Calculated properties

With r2SCAN meta-GGA, we obtain for Ir3NiGe4 (Pm, no. 6) a formation energy from the elements of -0.36 eV per atom.

Calculations on orthorhombic calcium zirconate (Pnma, no. 62) with r2SCAN meta-GGA yield a B0 of 164 GPa. In experiments on it, the bulk modulus is 154 GPa.

Calculations on La3NiAl3Ge2 (P-62m) with DFT-LDA yield a volume per atom of 21.0 Å³ per atom.

Calculations on C7H7NO2S4 (P21/c) (at 1 GPa) with HSE06+D3 yield a volume per atom of 11.5 Å³ per atom. As measured, C7H7NO2S4 (P21/c) at ambient pressure has a volume of 11.97 Å³/atom (100 K, diffraction).

Calculations on YHfNO2 (I212121, no. 24) with HSE06 hybrid DFT yield a distance from yttrium to the furthest atom in its first coordination sphere of 2.361 Å.

Calculations on V7Cr6 (R-3m, no. 166) (biaxially strained by +3% in the (0001) plane) with r2SCAN meta-GGA yield a lattice parameter a of 4.833 Å, a c of 25.05 Å, a density of 6.573 g/cm3, a mean nearest-neighbour distance of 2.424 Å, a d_min(V–first shell) of 2.256 Å and a distance from vanadium to the furthest atom in its first coordination sphere of 3.024 Å.

Calculations on ordered In0.25Ga0.375Al0.375As (P3m1, no. 156) (biaxially strained by -1.6% in the (10-10) plane) with DFT (PBEsol) yield a volume per atom of 23.7 Å³ per atom.

With HSE06 hybrid DFT, we obtain for ordered ZnS0.25Te0.75 (R3m, no. 160) a calculated bandgap energy of 1.43 eV.

With DFT (PBEsol), we obtain for Sr2IrPt3In4 (P-4m2) (at 6 GPa) (remark: doubtful) an electronic density of states near the Fermi level (within about 0.2 eV) of 0.501 states/eV per atom.

With GW (G₀W₀@HSE06), we obtain for NaBaLaBr6 (P3, no. 143) a calculated bandgap energy of 6.63 eV.

With r²SCAN+D3(BJ), we obtain for C6H3Cl2NO2 (P21/m, no. 11) (at 2 gigapascals) (remark: doubtful: two programs disagree under rVV10) a mh* (harmonic average over directions) of 3.668 m_e.

With DFT (PBEsol), we obtain for Y3Ni4Ge4 (Immm) an electronic density of states near the Fermi level (within about 0.4 eV) of 0.604 states/eV per atom, a modulus of rigidity (Hill average) of 78.10 GPa, a Young's modulus E in the Hill approximation of 194.3 GPa, a Hill-averaged Poisson ratio of 0.244, a longitudinal wave speed cL in a polycrystal of 5.602 km s⁻¹ and an aggregate shear-wave velocity VS of 3.259 km s⁻¹.

Calculations on bismuth monotelluride (BiTe) (P63/mmc, no. 194) with DFT (PBEsol) (remark: doubtful) yield an electronic density of states near the Fermi level (within about 0.2 eV) of 0.540 states/eV per atom.

Calculations on Sc3IrRhGa (I4/mmm) with DFT (PBEsol) yield a volume per atom of 16.9 Å³ per atom.

Calculations on Fe5Sn (P-3m1, no. 164) (biaxially strained by -1.5% in the (0001) plane) with PBEsol+DMFT yield a calculated bandgap energy of 0.00 eV.

Calculations on HfPSe (Immm, no. 71) with PET-OMat-S (machine-learned potential) yield a B0 of 105 GPa.

With SCAN, we obtain for YTiGe (I4/mmm, no. 139) a calculated bandgap energy of 0.00 eV.

With PET-MAD-S 1.6 (machine-learned potential), we obtain for LiGaSTe (Cc, no. 9) (remark: without LO-TO splitting) a highest optical phonon frequency at Γ of 376 cm-1.

With DFT (PBEsol), we obtain for YAuOS (Cmme, no. 67) a density of 8.116 g/cm3, a mean nearest-neighbour distance of 2.309 Å, a lattice parameter a of 5.532 Å, a cell parameter along the b axis of 5.542 Å, a c of 8.915 Å and a mean distance d_avg of the 4 nearest atoms from the Y site of 2.240 Å.

With DFT (PBEsol), we obtain for Ga5As2Sb3 (R3m) a volume per atom of 26.2 Å³ per atom.

Calculations on RhSn4 (P3121) with DFT (PBEsol) yield a volume per atom of 22.8 Å³ per atom.

Calculations on CdHg5S2Te4 (P3m1, no. 156) with Stillinger-Weber (force field) yield a modulus of rigidity (Hill average) of 17.21 GPa, a Young's modulus E in the Hill approximation of 46.20 GPa, an elastic stiffness coefficient c11 of 74.09 GPa, an elastic stiffness coefficient c12 of 38.15 GPa, an elastic stiffness coefficient c13 of 34.79 GPa and an elastic stiffness coefficient c33 of 77.09 GPa.

With GFN1-xTB (tight binding), we obtain for Ti6O (P-31m) (-3.6% biaxial strain in the (11-20) plane) a volume per atom of 15.3 Å³ per atom. As measured, unstrained Ti6O (P-31m) has a volume of 15.43 Å³/atom (diffraction).

With DFT (PBEsol), we obtain for Pb3ZrTiRuO9 (Amm2, no. 38) (biaxially strained by -1.2% in the (100) plane) an electronic density of states near the Fermi level (within about 0.4 eV) of 0.220 states/eV per atom, a spin polarization near the Fermi level of -27.35 %, a maximum atom-resolved spin moment of 1.091 Bohr magnetons, a strain energy Es of 3.088 meV per atom and a mean biaxial stress (tension positive) of -3.413 GPa.

With evGW@r²SCAN, we obtain for PbFCl-type CaFCl (biaxially strained by +1.2% in the (001) plane) a calculated minimum direct band gap of 10.17 eV.

Calculations on rock salt tin antimonide with DFT (PBEsol) yield a B0 of 59 GPa.

Calculations on NiAs-type IrSn (P63/mmc) with r2SCAN meta-GGA yield an electronic density of states near the Fermi level (within about 0.2 eV) of 0.366 states/eV per atom, an average band velocity magnitude at EF of 8.327 10⁵ m/s, a modulus of rigidity (Hill average) of 61.95 GPa, a Young's modulus E in the Hill approximation of 165.9 GPa, an elastic stiffness coefficient c11 of 211.4 GPa and an elastic stiffness coefficient c12 of 144.9 GPa.

With DFT (PBEsol), we obtain for Au2In2Sb (P-3m1) (+1% biaxial strain in the (0001) plane) a strain energy Es of 0.902 meV per atom and a mean biaxial stress (tension positive) of 0.544 GPa.

Calculations on Ga2Al4N5P (P3m1, no. 156) with PET-OMat-S (machine-learned potential) (remark: without LO-TO splitting) yield a highest optical phonon frequency at Γ of 795 cm-1.

With MACE-MPA-0 (machine-learned potential), we obtain for Ti2Ag3Al3 (Pmmm, no. 47) a volume per atom of 16.5 Å³ per atom.

Calculations on ZrNi2 (Fd-3m) with DFT (PBEsol) yield a formation energy from the elements of -0.44 eV per atom.

Calculations on BeZnSi2As4 (C2, no. 5) with HSE06 hybrid DFT yield a total energy with respect to the I-4-ordered phase of -0.110 meV per atom.